Calculated properties

[HSE06] CaAl2O4 (Fd-3m) (remark: doubtful: it includes the strain energy of another functional's geometry): E_form = -3.0 eV per atom [expt.: CaAl2O4 (P21/c): formation enthalpy = -2320 kJ/mol, or -3.44 eV/atom (298 K, thermochemical tables)]